First-principles data

Crystal  Space group  Case  Theory  Remark  Result  experiment
Hf2ZrS2Se4  -  2D sheet  GGA-PBEsol  doubtful  electron band mass 0.36 m_0  -
cubic BaZrO3  -  +4.5% biaxial strain parallel to (001)  HSE06@PBE  -  calculated minimum direct band gap 4.905 eV  unstrained BaZrO3 (cubic perovskite, Pm-3m): smallest direct gap = 4.89 eV (UV-visible transmittance)
Ti2Se3S  Cm  -  DFT-LDA  -  calculated VBM–CBM gap 0.00 eV  -
CrNbCN  R3m  -  DFT-LDA  -  average DOS within approximately ±0.2 eV of the Fermi level 0.604 states/eV per atom; ⟨v_F⟩ 2.509 10⁵ m/s; spin polarization near the Fermi level 37.33 %; maximum spin magnetic moment on a single atom 1.551 Bohr magnetons  -
KTi2CP  P4mm  -0.75% biaxial strain parallel to (110)  GGA-PBEsol  -  V/N 21.2 Å³ per atom  -
NbPt3S6Se2  P2/m  at 4 GPa  PBE+D3(BJ)  -  first-shell Pt bond distance (max.) 2.535 Å; relative volume change -6.771 %  -
ScNbFe4  P-6m2  pressurized to 5 GPa  GGA-PBE  -  total magnetic moment per atom 0.90 Bohr magnetons per atom  Sc0.5Nb0.5Fe2 (alloy, P63/mmc) at ambient pressure: saturation moment per atom = 0.1433 μB (4 K, magnetometry)
SiO2  Ima2  +2.25% biaxial strain in the (100) plane  GGA-PBEsol  -  V/N 18.5 Å³ per atom  unstrained SiO2 (P3221): volume = 12.56 Å³/atom (diffraction)
In2CuBi  Fm-3m  pressurized to 8 GPa  GGA-PBEsol  -  V/N 21.3 Å³ per atom  -
As2SeS2  -  2D sheet, in-plane strain: +2%, biaxial  HSE  -  E_vac − E_CBM 3.47 eV  -
ZrSnSe4  P-3m1  -  PET-OMat-S (machine-learned potential)  doubtful: it includes the strain energy of another functional's geometry  E_f -0.84 eV per atom  -
Ge4SSe3  Pm  -0.5% uniaxial strain along [010]  GGA-PBE  -  electron band mass 0.25 m_0  -